DFT results

rhombohedral GeSb2Se2Te2 (space group R3m), 2D form, 1 monolayer by HSE06 → calculated E_gap 0.9 eV
tetragonal CsCdI2Br (space group P4/mmm) by WC (remark: doubtful: the gap is so narrow that the bands may be crossed or inverted) → calculated E_gap 0.0 eV
NaSbTe2 (space group P3m1), (11-20) surface, 13.0 Å film by r2SCAN (remark: doubtful: the cells may differ in a second way, such as a distortion that only some of them made, so their differences needn't come from the stated change) → calculated E_gap 0.9 eV; vs experiment: bulk NaSbTe2 (alloy, Fm-3m): band gap = 0.47 eV
Bi2S3 (space group R-3m), sheet, 1 layer by GLLB-SC → calculated E_gap 2.2 eV; vs experiment: bulk Bi2S3 (Pnma): band gap = 1.3 eV (direct)
trigonal In2AlP3 (space group P-3m1) by r2SCAN → calculated E_gap 0.0 eV
CaN2 (space group I4/mmm), (100) surface, 7.2 Å film by PBEsol → calculated E_gap 0.0 eV
wurtzite aluminum arsenide (space group P6_3mc), (11-20) slab, 8.1 Å thick film by PBE0@PBE → calculated E_gap 3.1 eV; vs experiment: bulk AlAs (zincblende, F-43m): band gap = 2.15 eV (300 K, indirect, excitonic gap, photoluminescence)
galena (PbS) (space group Fm-3m), (001) surface, 6.0 Å film by r2SCAN → calculated E_gap 2.1 eV; vs experiment: bulk PbS (Fm-3m): band gap = 0.41 eV (powder, diffuse reflectance)
monoclinic Ta2TiVB4 (space group P2/m) by vdW-DF-cx → calculated E_gap 0.0 eV
monoclinic La2YScO6 (space group Cm), (010) slab, 3.7 Å thick film by HSE06 → calculated E_gap 4.2 eV
trigonal ordered ZnS0.5Se0.5 (space group P3m1), (11-20) slab, 7.9 Å thick film by PBE → calculated E_gap 2.3 eV
monoclinic zirconia (space group P2_1/c), (001) slab, 10.4 Å thick film by PBEsol → calculated E_gap 3.6 eV; vs experiment: bulk ZrO2 (P21/c): band gap = 5.5 eV
monoclinic HfWO5 (space group Cc) by HSE06@PBE → calculated E_gap 3.8 eV
monoclinic BiSbAsPO8 (space group Pm) by HSE06 → calculated E_gap 4.7 eV
CoCuSn2 (space group P-3m1), (10-10) surface, 13.8 Å film by r2SCAN → calculated E_gap 0.0 eV
monoclinic MoSSe (space group C2/m), 2D form, 1 monolayer by HSE06@PBE → calculated E_gap 2.3 eV; vs experiment: MoSSe (P3m1): optical gap = 1.78 eV (film, 1 layer, 0 K, photoluminescence of the neutral exciton)